Calculated properties

Within DFT (r2SCAN), Ag₅Li₃ (space group P4/mmm) (pressurized to 3 GPa) is found to have a lattice constant a of 2.869 Å, a c-axis length of 15.92 Å, a mass density of 7.098 g/cc, an average nearest-neighbour interatomic distance of 2.782 Å, a shortest Li–X distance (X in the first shell) of 2.694 Å and a distance from lithium to the furthest atom in its first coordination sphere of 2.905 Å.
Within HSE06+D3, PdO2F2 (space group P-1) (at 0.5 GPa) is found to have a lattice constant a of 4.794 Å, a b of 5.359 Å, a c-axis length of 5.624 Å, a mass density of 4.654 g/cc, an average nearest-neighbour interatomic distance of 1.692 Å and a shortest F–X distance (X in the first shell) of 1.970 Å.
Within DFT (r2SCAN), LaTa3O9 (space group Pnma) is found to have a lattice constant a of 6.588 Å, a b of 7.686 Å, a c-axis length of 12.53 Å, a mass density of 8.644 g/cc and an average nearest-neighbour interatomic distance of 1.998 Å. As measured, LaTa3O9 (Pnma) has a = 6.543, b = 7.649, c = 12.583 Å (diffraction, on the paper's own axes).
Within HSE06+D3, CF₄ phase II (remark: doubtful: two programs disagree under rev-vdW-DF2) is found to have a lattice constant a of 8.525 Å, a b of 4.306 Å and a c-axis length of 8.382 Å. In the lab, it shows a = 8.435, b = 4.32, c = 8.48 Å (diffraction, on the paper's own axes).
Within DFT (PBEsol), Ga₂B₃N₃P₂ (space group I4̄m2) (pressurized to 6 GPa) is found to have a lattice constant a of 2.854 Å, a c-axis length of 23.82 Å, a mass density of 4.722 g/cc, an average nearest-neighbour interatomic distance of 1.762 Å, a shortest B–X distance (X in the first shell) of 1.641 Å and a distance from boron to the furthest atom in its first coordination sphere of 1.854 Å.
Nb₂Ni₂Zn₃ (space group C2/m) was studied in DFT (r2SCAN), where its lattice constant a equals 8.684 Å, its b equals 3.927 Å, its c-axis length equals 6.184 Å, its mass density equals 8.460 g/cc, its average nearest-neighbour interatomic distance equals 2.442 Å and its conventional-cell β equals 111.6 deg.
Within PBE+U, Li₂Co₂TeO₆ (space group C2/m) is found to have a lattice constant a of 5.362 Å, a b of 9.043 Å, a c-axis length of 5.246 Å and a conventional-cell β of 109.9 deg.
ScNiGa (space group P6̄2m) (uniaxial strain ∥ [11̄00]: +1.5%) was studied in DFT (r2SCAN), where its lattice constant a equals 6.864 Å, its c-axis length equals 3.449 Å, its mass density equals 6.196 g/cc, its average nearest-neighbour interatomic distance equals 2.557 Å, its shortest Ga–X distance (X in the first shell) equals 2.452 Å and its distance from gallium to the furthest atom in its first coordination sphere equals 3.081 Å.